Computed values

compound	symmetry	case	experiment	functional	remark	result
Bi₂SrO₄	C2/m	-0.75% biaxial strain in the (100) plane	-	r2SCAN+D3(BJ)	-	V/N 17.7 Å³ per atom
CaSrSb	I4/mmm	at 4 GPa	-	DFT-HSE06	-	calculated direct gap Eg,dir 0.558 eV
Z-phase CrNbN	-	-	volume = 11.36 Å³/atom (diffraction)	DFT-r2SCAN	-	V/N 11.1 Å³ per atom
antiperovskite Mn3ZnN	Pm-3m	-	-	PBEsol+DMFT	-	largest long-lived d-shell local moment in the paramagnetic state 3.057 μB; instantaneous d-shell moment (maximum over sites) 3.329 μB
RbCrS2	R3m	-1% biaxial strain in the (10-10) plane	-	DFT-HSE06	-	net spin moment 0.75 μB/atom
orthorhombic sodium tetrafluoroborate	-	-	volume = 12.11 Å³/atom (diffraction)	DFT (LDA)	-	V/N 10.6 Å³ per atom
Zr2TaNb5O12	P1	-	-	DFT-PBEsol	-	frequency of the lowest Γ-point optical mode (negative values denote imaginary frequencies) 116.0 cm⁻¹
IrLiCs₂Cl₆	Fm3̄m	-	-	DFT-PBEsol	-	frequency of the lowest Γ-point optical mode (negative values denote imaginary frequencies) 54.79 cm⁻¹; average electronic part of the relative permittivity 3.636; orientationally averaged refractive index in the long-wavelength limit 1.907; signed birefringence (nε − nω) 0.000
Pb₆STe₅	P3̄m1	-	-	r2SCAN+rVV10+SOC	-	V/N 32.5 Å³ per atom
Rb2Li2TeSe	Imma	-	-	mBEEF	-	me* 0.31 m0
AuPdSrSiGe	C2	-	-	vdW-DF	-	electronic DOS in a window of about ±0.4 eV centered on the Fermi energy 0.437 states/eV per atom
2H-silicon carbide	P6₃mc	+0.5% uniaxial strain along [11-20]	unstrained SiC (P63mc): volume = 10.34 Å³/atom (diffraction)	DFT-r2SCAN	-	V/N 10.4 Å³ per atom
CoTlF₆	R3̄	-	-	PET-OMat-S (machine-learned potential)	-	V/N 13.6 Å³ per atom
CuGaTe2	P-4m2	-	-	DFT-PBEsol	without LO-TO splitting	maximum zone-center phonon frequency (no LO-TO splitting) 220 cm⁻¹
Cu₂Co	P6̄2m	-	-	vdW-DF-cx	-	electronic DOS in a window of about ±0.2 eV centered on the Fermi energy 1.325 states/eV per atom; near-EF spin polarization -72.62 %; highest spin moment of any atom 1.512 μB
SnAlY₆	P4/mmm	-	-	SCAN	-	electronic DOS in a window of about ±0.2 eV centered on the Fermi energy 1.292 states/eV per atom